alpha-quartz SiO2, under biaxial strain of -1.5% in the (11-20) plane by HSE03 → calculated bandgap 7.51 eV [experiment: unstrained SiO2 (P3121): band gap = 8.6 eV (XPS valence edge plus core-level electron energy loss onset)]
NaBiTe2 (I4_1/amd, #141) by HSE06 → calculated bandgap 0.74 eV
SnPbHf2O6 (Amm2, #38), under biaxial strain of -1% in the (010) plane by LDA → calculated bandgap 2.19 eV
AlBN2 (P-4m2), -2% biaxial strain in the (100) plane by HSE06@PBE → calculated bandgap 4.20 eV
C (Ia-3), +2.4% biaxial strain in the (110) plane by PBE0@PBE → calculated bandgap 4.36 eV [experiment: unstrained C (phase not stated): band gap = 5.4 eV]
ZrGeSb (P4/nmm, #129), +4.5% [100]/[001] shear strain by LDA → calculated bandgap 0.00 eV
diamond cubic Si (Fd-3m, #227) by HSE06 → calculated bandgap 1.16 eV [experiment: band gap = 1.1 eV (diamond structure, 0 K)]
TaSbS5 (Pm, #6) by r²SCAN+rVV10 → calculated bandgap 0.57 eV
VBGe2 (P3m1, #156) by SCAN → calculated bandgap 0.00 eV
InAl (R-3m, #166) by LDA (remark: doubtful: it relaxed to a cell whose proportions differ from the given one's by over 8%) → calculated bandgap 0.00 eV
InGa3Al2As6 (P3m1, #156), under biaxial strain of -1% in the (11-20) plane by HSE06@PBE → calculated bandgap 1.00 eV
Bi4S3Te3 (P2/m, #10) by HSE06 → calculated bandgap 0.51 eV [experiment: Bi2Te1.5S1.5 (alloy, R-3m): band gap = 0.2 eV (ARPES at 10-80 K)]